Simulation summary

[r2SCAN meta-GGA] monoclinic PbP2O6 (P2_1/c), neutral interstitial H, calculated in a cell of 72 atoms: calculated largest energy gap near the Fermi level = 4.278 eV, calculated gap between the highest occupied and lowest unoccupied levels = 0.538 eV
[MS-B86bl] tetragonal Fe2CdO4 (I4_1/amd): calculated largest energy gap near the Fermi level = 0.778 eV, calculated gap between the highest occupied and lowest unoccupied levels = 0.778 eV [experiment: Fe2CdO4 (Fd-3m): band gap = 2.3 eV (n-type electrode)]
[DFT-LDA] monoclinic TaCl4 (C2/m), neutral Ta interstitial, calculated in a cell of 40 atoms: calculated largest energy gap near the Fermi level = 0.407 eV, calculated gap between the highest occupied and lowest unoccupied levels = 0.000 eV
[vdW-DF-cx] orthorhombic ordered Ga0.75Al0.25P0.5As0.5 (Amm2), Sb on the As site, on 1 of 8 sublattice sites: calculated largest energy gap near the Fermi level = 0.951 eV, calculated gap between the highest occupied and lowest unoccupied levels = 0.951 eV
[DFT (PBEsol)] orthorhombic AlYN2 (Pna2_1), Ga on the Y site, on 1 of 8 sublattice sites: calculated largest energy gap near the Fermi level = 2.706 eV, calculated gap between the highest occupied and lowest unoccupied levels = 2.706 eV
[HSE06@PBE] rutile-type ZrO2 (P4_2/mnm): calculated largest energy gap near the Fermi level = 5.560 eV, calculated gap between the highest occupied and lowest unoccupied levels = 5.560 eV [experiment: ZrO2 (phase not stated): band gap = 5.6 eV]
[r2SCAN meta-GGA] monoclinic ordered In0.5Ga1.5Se2Te (Cm), neutral interstitial F, calculated in a cell of 30 atoms: calculated largest energy gap near the Fermi level = 1.114 eV, calculated gap between the highest occupied and lowest unoccupied levels = 0.000 eV
[DD-r2SCANH] orthorhombic PdK2F3Cl (Amm2), neutral Pd vacancy, calculated in a cell of 28 atoms (remark: doubtful): calculated largest energy gap near the Fermi level = 2.846 eV
[HSE06 hybrid DFT] hexagonal CrLiRbO4 (P6_3): calculated largest energy gap near the Fermi level = 4.423 eV, calculated gap between the highest occupied and lowest unoccupied levels = 4.423 eV
[DD-r2SCANH] glaserite-type Rb1.5Na0.5RuO4, neutral Ru vacancy, calculated in a cell of 42 atoms (remark: doubtful): calculated largest energy gap near the Fermi level = 4.454 eV, calculated gap between the highest occupied and lowest unoccupied levels = 4.454 eV, net spin magnetization integrated over the cell = 8 μB, largest local magnetic moment (spin contribution) = 1.514 μB
[GW (G0W0 from r2SCAN)] epsilon-In2S3: calculated largest energy gap near the Fermi level = 1.364 eV, calculated gap between the highest occupied and lowest unoccupied levels = 1.364 eV [experiment: In2S3 (β, I41/amd): band gap = 2.0 eV (direct)]
[HISS] delafossite InAgO2 (R-3m), Ta on the In site, on 1 of 7 sublattice sites: calculated largest energy gap near the Fermi level = 2.182 eV, calculated gap between the highest occupied and lowest unoccupied levels = 0.000 eV [experiment: undoped InAgO2 (R-3m): optical gap = 1.9 eV (optical onset)]
[r2SCAN meta-GGA] monoclinic ordered In0.6Ga0.4As (C2), Te on the As site (site 2 of 3), on 1 of 15 sublattice sites: calculated largest energy gap near the Fermi level = 0.242 eV, calculated gap between the highest occupied and lowest unoccupied levels = 0.000 eV
[HSE06+D3(BJ)] In7GaSe5S3 (P3m1), Sb substituting for S (site 3 of 3), 1 in 12: calculated largest energy gap near the Fermi level = 0.357 eV, calculated gap between the highest occupied and lowest unoccupied levels = 0.137 eV, net spin magnetization integrated over the cell = 1 μB, largest local magnetic moment (spin contribution) = 0.240 μB
[DSH] y-Y2Si2O7: calculated largest energy gap near the Fermi level = 8.993 eV, calculated gap between the highest occupied and lowest unoccupied levels = 8.993 eV
[HSE06 hybrid DFT] orthorhombic Cs2TeOF4 (Cmcm), Bi on the Te site, on 1 of 4 sublattice sites: calculated largest energy gap near the Fermi level = 3.310 eV, calculated gap between the highest occupied and lowest unoccupied levels = 3.110 eV, net spin magnetization integrated over the cell = 1 μB, largest local magnetic moment (spin contribution) = 0.893 μB
[HISS] 2H-CuAlO2 (P63/mmc), Co substituting for Al, 1 in 8: calculated largest energy gap near the Fermi level = 3.452 eV, calculated gap between the highest occupied and lowest unoccupied levels = 3.452 eV
[HSE06 hybrid DFT] CsCdVCl6 (P312), neutral H interstitial, 27-atom cell (remark: doubtful): calculated largest energy gap near the Fermi level = 2.161 eV
[rev-vdW-DF2] trigonal ScK2CsP2O8 (P-3m1): calculated largest energy gap near the Fermi level = 4.202 eV, calculated gap between the highest occupied and lowest unoccupied levels = 4.202 eV
[mBEEF] tetragonal Ag6GeSO8 (I4_1/amd), Cd on the Ag site (4-fold site), on 1 of 12 sublattice sites: calculated largest energy gap near the Fermi level = 0.491 eV, calculated gap between the highest occupied and lowest unoccupied levels = 0.000 eV
[HSE06 hybrid DFT] tetragonal InK3Br4 (I4/mmm), neutral Br vacancy (next to 1 In and 5 K), calculated in a cell of 32 atoms: calculated largest energy gap near the Fermi level = 1.957 eV, calculated gap between the highest occupied and lowest unoccupied levels = 0.989 eV, net spin magnetization integrated over the cell = 1 μB, largest local magnetic moment (spin contribution) = 0.260 μB
[SCAN+rVV10] trigonal Cd2MgSeTe2 (P3m1), neutral Mg vacancy (next to 3 Se and 1 Te), calculated in a cell of 36 atoms: calculated largest energy gap near the Fermi level = 0.851 eV, calculated gap between the highest occupied and lowest unoccupied levels = 0.000 eV
[GW (G0W0 from r2SCAN)] orthorhombic ZnSiN2 (Pna2_1), Rh on the Zn site, on 1 of 8 sublattice sites: calculated largest energy gap near the Fermi level = 2.183 eV, calculated gap between the highest occupied and lowest unoccupied levels = 2.183 eV
[HSE06 hybrid DFT] monoclinic CdPbSrO2Cl2 (Cm), Se on the Cl site (next to 2 Cd and 2 Sr), on 1 of 8 sublattice sites: calculated largest energy gap near the Fermi level = 2.647 eV, calculated gap between the highest occupied and lowest unoccupied levels = 0.988 eV, net spin magnetization integrated over the cell = 1 μB, largest local magnetic moment (spin contribution) = 0.426 μB
[DFT-LDA] Na2Li2IrO4 (C2/m), neutral O vacancy (3-fold site), 27-atom cell: calculated largest energy gap near the Fermi level = 0.672 eV, calculated gap between the highest occupied and lowest unoccupied levels = 0.000 eV
[HSE06 hybrid DFT] monoclinic Al4Ga3BN8 (Cm), neutral N vacancy (site 2 of 6), calculated in a cell of 48 atoms: calculated largest energy gap near the Fermi level = 2.427 eV, calculated gap between the highest occupied and lowest unoccupied levels = 0.995 eV, net spin magnetization integrated over the cell = 1 μB, largest local magnetic moment (spin contribution) = 0.074 μB
[r2SCAN meta-GGA] trigonal ZnS (P3m1), As on the S site (site 7 of 8), on 1 of 24 sublattice sites: calculated largest energy gap near the Fermi level = 2.232 eV, calculated gap between the highest occupied and lowest unoccupied levels = 0.000 eV [experiment: undoped ZnS (sphalerite, F-43m): band gap = 3.6 eV]
[MN15] rhombohedral ordered Ga0.25Al0.75As (R3m): calculated largest energy gap near the Fermi level = 3.118 eV, calculated gap between the highest occupied and lowest unoccupied levels = 3.118 eV [experiment: Ga0.25Al0.75As (alloy, F-43m): band gap = 2.0 eV (300 K, indirect, Schottky barrier photoresponse)]
[HSE12] In5GaTeSe5, sheet: calculated largest energy gap near the Fermi level = 2.476 eV, calculated gap between the highest occupied and lowest unoccupied levels = 2.476 eV
[DD-r2SCANH] La2ScInO6 (P21/c): calculated largest energy gap near the Fermi level = 6.163 eV, calculated gap between the highest occupied and lowest unoccupied levels = 6.163 eV
[HSE06+D3(BJ)] monoclinic WCl3Br (C2/m), I on the Br site, on 1 of 6 sublattice sites (remark: doubtful): calculated largest energy gap near the Fermi level = 1.075 eV
[r2SCAN+D3(BJ)-ATM] tetragonal Ga7P2As5 (I-4m2), Bi on the As site (site 3 of 3), on 1 of 10 sublattice sites: calculated largest energy gap near the Fermi level = 0.921 eV, calculated gap between the highest occupied and lowest unoccupied levels = 0.921 eV